According to DFT (r2SCAN), BaSr$_3$Ni$_4$ [P3m1, no. 156] (remark: the magnetic order is undecided) has a largest local moment of 0.30 Bohr magnetons, a net magnetization of 0.00 T, an absolute value of the spin polarization at E$_F$ of 3 % and a magnetic energy difference ΔE = E$_{other}$ − E$_{FM}$ (lowest-energy other order) of -3 meV per magnetic atom.
According to DFT (r2SCAN), CoNiRhZn [F$\bar{4}$3m, no. 216] has a largest local moment of 2.24 Bohr magnetons, a net magnetization of 0.71 T, an absolute value of the spin polarization at E$_F$ of 87 % and a magnetic energy difference ΔE = E$_{other}$ − E$_{FM}$ (lowest-energy other order) of 63 meV per magnetic atom.
According to DFT (r2SCAN), GdCo$_2$AsN [Cmcm, no. 63] (remark: the magnetic order is undecided) has a largest local moment of 6.92 Bohr magnetons, a net magnetization of 0.00 T, an absolute value of the spin polarization at E$_F$ of 0.00 % and a magnetic energy difference ΔE = E$_{other}$ − E$_{FM}$ (lowest-energy other order) of -32 meV per magnetic atom.
At the r2SCAN+U level, BaFeO3 [R3m] shows a largest local moment of 3.77 Bohr magnetons, a net magnetization of 0.00 T and a magnetic energy difference ΔE = E$_{other}$ − E$_{FM}$ (lowest-energy other order) of -63 meV per magnetic atom. In experiments on BaFeO3 (cubic perovskite, Pm-3m), the saturation moment per atom is 0.7 μB (powder, in a saturating field, magnetisation).
According to r2SCAN+U, Co$_3$Al$_2$O$_6$ [C2/m, no. 12] has a largest local moment of 2.57 Bohr magnetons, a net magnetization of 0.00 T and a magnetic energy difference ΔE = E$_{other}$ − E$_{FM}$ (lowest-energy other order) of -6 meV per magnetic atom.
At the r2SCAN+U level, TiVO$_4$ [I4$_1$md, no. 109] (remark: the magnetic order is undecided) shows a largest local moment of 0.82 Bohr magnetons, a net magnetization of 0.19 T and a magnetic energy difference ΔE = E$_{other}$ − E$_{FM}$ (lowest-energy other order) of 0.7 meV per magnetic atom.
According to r2SCAN+rVV10, GdIn$_7$TeSe$_{19}$ [P2$_1$, no. 4] (remark: the magnetic order is undecided) has a largest local moment of 6.99 Bohr magnetons, a net magnetization of 0.10 T and a magnetic energy difference ΔE = E$_{other}$ − E$_{FM}$ (lowest-energy other order) of 0.0 meV per magnetic atom.
According to DFT (r2SCAN), Mg$_{14}$MnIn [P$\bar{6}$m2, no. 187] has a largest local moment of 4.29 Bohr magnetons, a net magnetization of 0.13 T, an absolute value of the spin polarization at E$_F$ of 19 % and a magnetic energy difference ΔE = E$_{other}$ − E$_{FM}$ (lowest-energy other order) of 25 meV per magnetic atom.